formula	symmetry	experimental value	method	remark	result
orthorhombic YGaSi	No. 74	-	r²SCAN	-	g(EF) 0.17 per eV per atom
NaTl3Nb4O9(PO4)2	Ama2	volume 14.33 Å³/atom (293 K, diffraction)	r²SCAN	-	mean atomic volume 14.4 Å3/atom
monoclinic Ca2LaYS4	No. 10	-	r²SCAN	-	elastic tensor component C11 134 GPa; elastic tensor component C12 38.4 GPa; elastic tensor component C13 52.4 GPa; elastic tensor component C22 133 GPa; elastic tensor component C23 52.0 GPa; elastic tensor component C33 118 GPa
monoclinic LaYNi	No. 11	-	r²SCAN	-	elastic tensor component C11 63.9 GPa; elastic tensor component C12 45.7 GPa; elastic tensor component C13 20.4 GPa; elastic tensor component C22 72.8 GPa; elastic tensor component C23 15.3 GPa; elastic tensor component C33 55.9 GPa
monoclinic Sr3Pm2UP6	No. 12	-	r2SCAN+rVV10	4f levels left out	formation energy relative to the convex hull 29 meV/atom; calculated density 5.18 g/cm³; SOC-corrected formation energy -1.443 eV per atom
tetragonal Rb2SrPa2O7	No. 139	-	r²SCAN	-	mean Bader charge on rubidium atoms 0.85 e; mean Bader charge on strontium atoms 1.67 e; mean Bader charge on protactinium atoms 2.92 e; mean Bader charge on oxygen atoms -1.31 e
Tl3IBrF	P21/m	-	r2SCAN+rVV10 shifted to the HSE06 gap	-	refractive index n for 589 nm light polarised at 35° to the c axis 2.41; index of refraction at 589 nm along a principal axis tilted 50° from a 2.45; RI at 589 nm (along b) 2.58
hexagonal lithium tetrahydroborate	No. 186	-	r²SCAN	-	conduction-band effective mass parallel to the ab plane 0.88 m₀; electron m* (∥ c) 2.2 m₀
tetragonal BaCuAuP	No. 129	-	r²SCAN	-	mean atomic volume 22.4 Å3/atom
Mg2Au4Zn3	C2/m	-	r²SCAN	-	450 nm reflectance 75 %; 550 nm reflectance 79 %; 633 nm reflectance 81 %; 650 nm reflectance 81 %
orthorhombic Sc2PdSi	No. 38	-	r²SCAN	-	lightness (L*) 77; colour parameter a* -2; CIE 1976 b* coordinate 5; chroma (C*ab) 6
Cr(BF4)2	C2/c	-	r2SCAN+U	-	mean Bader charge on chromium atoms 1.66 e; mean Bader charge on boron atoms 2.52 e; mean Bader charge on fluorine atoms -0.84 e
hexagonal Tb5CuBi3	No. 189	-	r2SCAN+rVV10	-	modulus of rigidity 30.4 GPa; Young's modulus 79.5 GPa; lateral contraction ratio ν 0.31; calculated density 10.4 g/cm³; bulk modulus (K) 68.5 GPa; elastic anisotropy (universal index) 0.24
tetragonal RuRh3Ga4	No. 123	-	r²SCAN	-	mean atomic volume 13.5 Å3/atom
Ca4Pt2Au	R-3m	-	r²SCAN	metallic, and in good metals electrons carry most of the heat	K/G 2.28; P-wave velocity VP 3.50 km s⁻¹; transverse sound velocity 1.84 km s⁻¹; Debye velocity 2.06 km s⁻¹; Debye temperature θD 211 K; glass limit of κ_lat 0.47 W/(m·K)
rhombohedral BaNiPdGa	No. 160	-	r²SCAN	-	g(EF) 0.53 per eV per atom
zeta-Fe2N-type tungsten semicarbide	-	-	r²SCAN	-	elastic tensor component C44 168 GPa; elastic tensor component C55 202 GPa; elastic tensor component C66 214 GPa
hexagonal GaAlTe2	No. 187	-	GW (G₀W₀@r2SCAN)	-	calculated Eg 1.53 eV
C10H12O4	P21/c	-	r2SCAN+rVV10	-	avg. Bader vol. (C) 7.5 Å^3; avg. Bader vol. (H) 6.2 Å^3; avg. Bader vol. (O) 16.5 Å^3
orthorhombic Ca2Ru2Al	No. 71	-	r²SCAN	-	mean atomic volume 20.9 Å3/atom
orthorhombic ditantalum silicide	No. 62	-	r²SCAN	-	mean Bader charge on tantalum atoms 0.70 e; mean Bader charge on silicon atoms -1.41 e
orthorhombic W2Ir5Pd	No. 38	-	r²SCAN	-	mean Bader charge on tungsten atoms 1.31 e; mean Bader charge on iridium atoms -0.48 e; mean Bader charge on palladium atoms -0.23 e
orthorhombic Cu2AgZn	No. 59	-	r²SCAN	-	mean imaginary part of the interband dielectric function from 800 to 2500 nm 19
tetragonal Sr4PS2Cl	No. 139	-	r2SCAN+rVV10	-	formation energy relative to the convex hull 9 meV/atom; cohesive energy of the solid 4.58 eV per atom; calculated density 3.56 g/cm³